* BaMn6O12(100) surface in No. 12: r2SCAN+U E_ads (H2O, metal/metalloid ion site) -1.13 eV, E_ads (NH3, metal/metalloid ion site) -0.97 eV, cation-site adsorption energy of H2O relative to that of NH3 -0.16 eV
* O7Sm2Ti2 in No. 4: r²SCAN atomic volume 12 A^3/atom
* spinel CuRh2S4: r²SCAN atomic volume 17 A^3/atom; vs lab value: volume = 16.76 Å³/atom (diffraction)
* K6Li3Al3Sb2As4 in C222: r2SCAN+rVV10 B0 30 GPa
* CaGaO6SrTa in No. 7: r²SCAN B0 181 GPa
* BiRh2Sb in No. 38: r2SCAN+rVV10 atomic volume 19 A^3/atom
* C14Cs2Te3 in No. 2: r2SCAN+rVV10 modulus of rigidity 38 GPa, Young's modulus (Y) 93 GPa
* Ac2ScAlO6 in R-3: r²SCAN enthalpy of formation -3.7 eV/atom
* Nb6O16Sr(010) surface in No. 38: HSE06, as a correction to r2SCAN+rVV10 (remark: a learned potential puts a cut that couldn't be used 0.30 J/m² lower; the crystal distorts in a learned potential) HSE06 ionization potential 7.09 eV, depth of the HSE06 conduction band edge below the vacuum level at the most stable surface 3.94 eV
* NiPt4Te4(001) surface in No. 10, sites: 1: RPA, on RPBE's structures RPA adsorption energy of H -0.65 eV
* Cu7O32RuV8 in No. 12: r²SCAN (remark: the magnetic order is undecided) net spin moment 0.1 μ_B/atom
* CuHfRbS2Se in No. 63: DD-r2SCANH with spin-orbit coupling theoretical electronic band gap 1.6 eV
* Li2N2Si in No. 122, N vacancy (V_N): the study of a defect in DD-RSH-CAM (with r2SCAN's lattice and size correction) EC − ED of the anion vacancy (DD-RSH-CAM) 2.40 eV, EA − E_VBM of the defect (DD-RSH-CAM) 4.86 eV, DD-RSH-CAM energy separation between the deepest defect level and the nearer of the VBM and CBM 2.40 eV
* BrCuH6N2 in No. 15: HSE theoretical electronic band gap 3.5 eV
* B3Be2Cu3Te8 in No. 7, H interstitial (H_i): r2SCAN+rVV10, against HSE06's band edges H⁺ interstitial formation energy at the valence band edge 1.75 eV
* B2 MgAg in Pm-3m, (210) surface: r²SCAN work function Φ 3.9 eV
* Nb4O26SnTi7(001) surface in No. 10, on: cation: r²SCAN E_ads (NH3, metal/metalloid ion site) -1.14 eV
* As3Ga2In2LiSe2 in No. 119: r2SCAN+rVV10 ρ 5.07 g cm⁻³, energy relative to the most stable decomposition products 16 meV per atom, atomisation energy per atom 3.40 eV/atom
* CoCs3FeN4W in No. 1: r²SCAN atomic volume 23 A^3/atom
* Cd in No. 166: r2SCAN+rVV10 atomic volume 21 A^3/atom; vs lab value: Cd (P63/mmc): volume = 21.59 Å³/atom (diffraction)
* F6LaPr in No. 150: r2SCAN+rVV10 B0 121 GPa
* Ag2Cd2P3S9 in No. 155: HSE net spin moment 0.0 μ_B/atom
* Al2B2BaO7 in No. 155: r²SCAN B0 96 GPa
* O24Sc7V9(11-3) surface in No. 1: r2SCAN+U E_ads (CO, metal/metalloid ion site) -0.67 eV